Computed values

HSEsol predicts that MnBr2 (space group P-3m1, No. 164) has a calculated band-gap energy of 4.54 eV. As measured, MnBr2 (P-3m1) has a band gap of 5.1 eV (film, 2 layers, 1.7 K, scanning tunnelling spectroscopy).
B3LYP predicts that Sr2CdGe2OS6 (space group P-42_1m, No. 113) (on the r2SCAN structure) has a calculated minimum direct energy gap of 3.93 eV. As measured, it has a band gap of 3.13 eV (tetragonal).